| Compound | Space group | observed | Method | Result |
|---|---|---|---|---|
| As2 O1 Zr6 | C2/m | - | DFT (r2SCAN) | formation energy from the elements -1.33 eV per atom |
| Eu3 Ga5 | Cmcm | Eu3 Ga5 (Amm2): volume 24.16 Å³/atom (diffraction) | DFT (PBE) | volume 23.6 Å^3/atom |
| double perovskite Ba₂ScTaO₆ | Fm3̄m | - | hybrid DFT (HSE06) | formation energy from the elements -3.32 eV per atom |
| Nb4AuCd | Cmmm | - | DFT (r2SCAN) | modulus of rigidity (G) 58 GPa; E-modulus 156 GPa |
| Al1 Ca1 F5 | C2/c | - | DFT (r2SCAN) | calculated band-gap energy 7.83 eV |
| K1 Nb3 O10 Ra2 | Cmc2₁ | - | hybrid DFT (HSE06) | calculated Eg^dir 4.88 eV; calculated band gap with SOC 4.14 eV; density 6.28 g/cm³; signed distance to the hull of all other phases (positive above) 18 meV/atom |
| Ba1 Na1 O1 | P4/nmm | - | DFT (r2SCAN) | density 3.92 g/cm³; signed distance to the hull of all other phases (positive above) 77 meV/atom; cohesive energy Ec 3.74 eV per atom; N(EF) 0.19 per eV per atom |
| B2 Ca1 H8 | P4₂/m | - | DFT (r2SCAN) | magnetic moment per atom 0.00 Bohr magnetons per atom |
| Mn1 Ni3 O5 | C2/m | - | r2SCAN+U | volume 9.8 Å^3/atom |
| Cu2 Na4 S3 | C2/m | - | DFT (r2SCAN) | volume 24.2 Å^3/atom |
| Ag1 Cu1 Se1 | C2/m | - | r2SCAN+rVV10 | formation energy from the elements -0.10 eV per atom |
| LuAcBe2Si2 | P63/mmc | - | DFT (r2SCAN) | formation energy from the elements -0.56 eV per atom |
| C2 Li1 Ti3 | P6₃/mmc | - | DFT (r2SCAN) | magnetic moment per atom 0.00 Bohr magnetons per atom |
| clinopyroxene NaGe₂VO₆ | - | volume 11.60 Å³/atom (diffraction) | r2SCAN+rVV10 | volume 11.4 Å^3/atom |
| Cr1 F6 Li1 Mn1 | P321 | Cr1 F6 Li1 Mn1 (phase not stated): saturation moment per atom 0.456 μB (4.2 K) | r2SCAN+U | magnetic moment per atom 0.44 Bohr magnetons per atom |
| F3 Mn1 | R3̄ | - | PBE0 | PBE0 band gap 1.71 eV |
| As3 Ca2 Mn2 Sb1 | Pmn2₁ | - | r2SCAN+rVV10 | density 5.07 g/cm³; signed distance to the hull of all other phases (positive above) 17 meV/atom; cohesive energy Ec 3.79 eV per atom; N(EF) 0.06 per eV per atom |
| Be(HCO₃)(OH) | P2₁ | - | hybrid DFT (HSE06) | volume 9.1 Å^3/atom |
| Hf3 K1 Te6 | P3̄1m | - | r2SCAN+rVV10 | volume 35.9 Å^3/atom |
| Ba2IrTaSe6 | R-3 | - | r2SCAN+rVV10 | formation energy from the elements -1.18 eV per atom |
| Be1 O3 Si1 | I4̄2d | - | hybrid DFT (HSE06) | calculated band-gap energy 7.48 eV |
| Al1 Be2 F1 O7 Si2 | P312 | - | DFT (r2SCAN) | density 3.15 g/cm³; signed distance to the hull of all other phases (positive above) 59 meV/atom; cohesive energy Ec 6.27 eV per atom |
| C2 Ho1 Li1 N4 | Pbcn | - | r2SCAN+rVV10 | volume 12.6 Å^3/atom |
| Eu2CH2 | P-3m1 | - | DFT (r2SCAN) | density 6.65 g/cm³; cohesive energy Ec 3.48 eV per atom |
| Hf1 O6 Sr2 Ti1 | P2₁/c | - | DFT (r2SCAN) | density 6.46 g/cm³; signed distance to the hull of all other phases (positive above) 12 meV/atom; cohesive energy Ec 6.71 eV per atom |
| Ca2 Ir2 Si1 | C2/c | - | DFT (r2SCAN) | formation energy from the elements -0.81 eV per atom |
| Br2 Mn1 | Pbcn | Br2 Mn1 (hexagonal, P-3m1): density 4.39 g/cm³ | r2SCAN+U+rVV10 | density 4.58 g/cm³; signed distance to the hull of all other phases (positive above) 42 meV/atom |
| Zr5Nb3Cd2Al4 | Pmm2 | - | DFT (r2SCAN) | volume 19.1 Å^3/atom |
| EuRe4B4 | P42212 | - | DFT (PBE) | magnetic moment per atom 0.73 Bohr magnetons per atom |
| NaMn(OH)4 | P-1 | - | r2SCAN+U+rVV10 | volume 8.9 Å^3/atom |
| Fe1 Ru2 Si1 | Fm3̄m | ordered moment 3.7 μB (Heusler, L21/B2, for Fe, 4.2 K) | r2SCAN+rVV10 | highest magnetic moment on any atom 3.21 Bohr magnetons; saturation magnetic polarisation Js 0.95 T; Fermi-level spin polarization magnitude 81 %; energy change from FM to the most stable non-FM ordering 106 meV per magnetic atom |
| Mn5 Te8 W1 | C2 | - | r2SCAN+rVV10 | density 5.55 g/cm³; signed distance to the hull of all other phases (positive above) 248 meV/atom; cohesive energy Ec 3.45 eV per atom; N(EF) 0.23 per eV per atom |